First-principles data

crystal & space group & system & theory & theoretical widest gap near the Fermi level [eV] & theoretical gap between filled and empty levels [eV] & measured \\
\hline
BaIn2O4 & P21/m & Ga substituting for In (site 1 of 2), 1 in 8 & RS-DDH+SOC & 4.448 & 4.448 & undoped BaIn2O4 (monoclinic, P21/c): band gap = 2.8 eV (powder, diffuse reflectance) \\